First-principles data

C<sub>19</sub>H<sub>17</sub>Cl<sub>2</sub>PPd (P-1, No. 2) / r2SCAN+rVV10 shifted to the HSE06 gap / n<sub>∞</sub> 1.84 / ε<sub>∞</sub> 3.38 / 589 nm refractive index 1.89 / optical birefringence (λ → ∞) 0.146 / optical birefringence at 589 nm 0.160 / Abbe value 19
CaSO3 (P21/c) / r2SCAN shifted to the HSE06 gap / n<sub>∞</sub> 1.74 / ε<sub>∞</sub> 3.04 / 589 nm refractive index 1.76 / optical birefringence (λ → ∞) 0.109 / optical birefringence at 589 nm 0.114 / Abbe value 54
Rb<sub>3</sub>BiCl<sub>6</sub> (P2<sub>1</sub>/c, No. 14) / r2SCAN+rVV10 shifted to the HSE06 gap / n<sub>∞</sub> 1.74 / ε<sub>∞</sub> 3.02 / 589 nm refractive index 1.78 / optical birefringence (λ → ∞) 0.009 / optical birefringence at 589 nm 0.011 / Abbe value 25
apatite-type Ba<sub>5</sub>V<sub>3</sub>O<sub>12</sub>Cl / r2SCAN shifted to the HSE06 gap / n<sub>∞</sub> 1.88 / ε<sub>∞</sub> 3.54 / 589 nm refractive index 1.92 / optical birefringence (λ → ∞) 0.005 / optical birefringence at 589 nm 0.004 / Abbe value 35
Li4VO4F (Cc) / r2SCAN shifted to the HSE06 gap / n<sub>∞</sub> 1.73 / ε<sub>∞</sub> 2.99 / 589 nm refractive index 1.76 / optical birefringence (λ → ∞) 0.022 / optical birefringence at 589 nm 0.024 / Abbe value 32
CaLaF<sub>5</sub> (C2/c, No. 15) / r2SCAN shifted to the HSE06 gap / n<sub>∞</sub> 1.54 / ε<sub>∞</sub> 2.39 / 589 nm refractive index 1.55 / optical birefringence (λ → ∞) 0.034 / optical birefringence at 589 nm 0.035 / Abbe value 90
Cs<sub>2</sub>TiSnO<sub>4</sub> (Pmmn, No. 59) / r2SCAN shifted to the HSE06 gap / n<sub>∞</sub> 1.95 / ε<sub>∞</sub> 3.81 / 589 nm refractive index 2.02 / optical birefringence (λ → ∞) 0.117 / optical birefringence at 589 nm 0.137 / Abbe value 20
VC<sub>10</sub>N<sub>2</sub>H<sub>8</sub>F<sub>3</sub> (I222, No. 23) / r2SCAN+rVV10 shifted to the HSE06 gap / n<sub>∞</sub> 1.80 / ε<sub>∞</sub> 3.24 / 589 nm refractive index 1.88 / optical birefringence (λ → ∞) 0.485 / optical birefringence at 589 nm 0.621 / direct absorption onset at α = 1 μm⁻¹ 2.82 eV
C<sub>20</sub>H<sub>36</sub>N<sub>4</sub>O<sub>4</sub>P<sub>2</sub>S<sub>4</sub> (P-1, No. 2) / r2SCAN+rVV10 shifted to the HSE06 gap / n<sub>∞</sub> 1.74 / ε<sub>∞</sub> 3.04 / 589 nm refractive index 1.80 / optical birefringence (λ → ∞) 0.273 / optical birefringence at 589 nm 0.345 / Abbe value 16
PbSeO<sub>3</sub> (P2<sub>1</sub>/c, No. 14) / r2SCAN shifted to the HSE06 gap / n<sub>∞</sub> 2.08 / ε<sub>∞</sub> 4.32 / 589 nm refractive index 2.13 / optical birefringence (λ → ∞) 0.064 / optical birefringence at 589 nm 0.065 / Abbe value 27 [measured: PbSeO3 (P21/m): refractive index = 2.12 (mineral optics)]
Y<sub>2</sub>Ag<sub>3</sub>SbSe<sub>6</sub> (C2/m, No. 12) / r2SCAN shifted to the HSE06 gap / n<sub>∞</sub> 3.31 / ε<sub>∞</sub> 11.0 / 589 nm refractive index 4.51 / optical birefringence (λ → ∞) 0.217 / optical birefringence at 589 nm 0.767 / direct absorption onset at α = 1 μm⁻¹ 1.87 eV
Mg3HgSe4 (Pmn21) / r2SCAN+rVV10 shifted to the HSE06 gap / n<sub>∞</sub> 2.28 / ε<sub>∞</sub> 5.21 / 589 nm refractive index 2.45 / optical birefringence (λ → ∞) 0.020 / optical birefringence at 589 nm 0.036 / direct absorption onset at α = 1 μm⁻¹ 2.61 eV
K2PdBrCl3 (Amm2) / r2SCAN+rVV10 shifted to the HSE06 gap / n<sub>∞</sub> 1.77 / ε<sub>∞</sub> 3.13 / 589 nm refractive index 1.82 / optical birefringence (λ → ∞) 0.243 / optical birefringence at 589 nm 0.290 / direct absorption onset at α = 1 μm⁻¹ 3.82 eV
NiP2O7 (R-3) / r2SCAN+U shifted to the HSE06 gap / n<sub>∞</sub> 2.19 / ε<sub>∞</sub> 4.80 / 589 nm refractive index 2.50 / optical birefringence (λ → ∞) 0.088 / optical birefringence at 589 nm 0.121 / direct absorption onset at α = 1 μm⁻¹ 2.75 eV
La5NiRe3O16 (P-1) / r2SCAN+U shifted to the HSE06 gap / n<sub>∞</sub> 2.41 / ε<sub>∞</sub> 5.79 / 589 nm refractive index 2.63 / optical birefringence (λ → ∞) 0.247 / optical birefringence at 589 nm 0.920 / direct absorption onset at α = 1 μm⁻¹ 1.61 eV
Rb<sub>2</sub>Cd<sub>5</sub>As<sub>4</sub> (Cmcm, No. 63) / r2SCAN+rVV10 shifted to the HSE06 gap / n<sub>∞</sub> 3.63 / ε<sub>∞</sub> 13.2 / 589 nm refractive index 3.87 / optical birefringence (λ → ∞) 0.035 / optical birefringence at 589 nm 0.269 / direct absorption onset at α = 1 μm⁻¹ 0.51 eV